## monoclinic NaHgSe (space group C2/m)
HSE06 hybrid DFT results
remark: doubtful: it relaxed to a cell whose proportions differ from the given one's by over 8%
calculated min. direct gap: 2.233 eV

## Ba3V2O8 (space group R-3m), +1% uniaxial strain along [1-100], other dimensions held
GGA-PBEsol results
calculated min. direct gap: 3.872 eV
lab value: unstrained Ba3V2O8 (R-3m): band gap 3.57 eV (powder, UV-vis diffuse reflectance)

## 6H-SiC, shear strain of +0.75% between the [1-100] and [11-20] directions
HSE06 hybrid DFT results
calculated min. direct gap: 4.136 eV
hole effective mass m_h* harmonically averaged over directions: 0.587 m_e
median optical transition energy E_med: 8.900 eV
total energy per atom referenced to zero strain: 0.372 meV per atom
shearing stress: 1.547 GPa
lab value: unstrained SiC (3C, F-43m): smallest direct gap 6.0 eV (298 K); unstrained SiC (6H, P63mc): hole mass 1 m_e

## monoclinic C6H14O5 (space group C2), under an applied pressure of 3 GPa
DFT-LDA results
calculated min. direct gap: 5.978 eV

## orthorhombic ordered Fr4Zr0.5Ti0.5Te4 (space group Amm2)
HSE06 hybrid DFT results
calculated min. direct gap: 2.607 eV

## tetragonal GeSc2Te4 (space group I-4), cell parameters taken from GeIn2Te4
HSE06 hybrid DFT results
calculated min. direct gap: 1.480 eV
hole effective mass m_h* harmonically averaged over directions: 0.697 m_e

## monoclinic C28H16S2 (space group P2_1/c), under an applied pressure of 4.5 GPa
optB88-vdW results
calculated min. direct gap: 1.853 eV

## C4H6N4O3Se2 (space group P-1), -1.6% biaxial strain in the (100) plane
HISS results
calculated min. direct gap: 4.651 eV

## HgZn3Te4 (space group I-42m)
r²SCAN0 results
calculated min. direct gap: 2.511 eV

## cubic ordered Na0.25Li0.75NbO3 (space group Im-3m)
GGA-PBEsol results
calculated min. direct gap: 1.669 eV

## BaZrF6 (space group Fm-3m), -0.75% biaxial strain in the (110) plane
rSCAN results
calculated min. direct gap: 7.905 eV

## triclinic PN2Cl5 (space group P1), under an applied pressure of 1.5 GPa
evGW@r²SCAN results
calculated min. direct gap: 7.364 eV

## Ba2PbUO6 (space group Fm-3m)
LMBJ results
calculated min. direct gap: 0.953 eV

## triclinic PbSnSe2 (space group P-1)
HSE12 results
calculated min. direct gap: 1.281 eV

## monoclinic C6H12N2O4Sn (space group C2/c)
r²SCAN+rVV10 results
calculated min. direct gap: 4.420 eV

## MgHgGe2P4 (space group I-4), +1.2% uniaxial strain along [001]
LAK results
calculated min. direct gap: 1.772 eV